Calculated properties

When unstrained LiInO2 (tetragonal, I41/amd) is measured, the band gap is 4.0 eV (powder, UV-vis diffuse reflectance). HSE06@PBE gives alpha-LiFeO2-type LiInO2 ((001)-plane biaxial strain: -3%) a theoretical energy gap of 3.22 eV.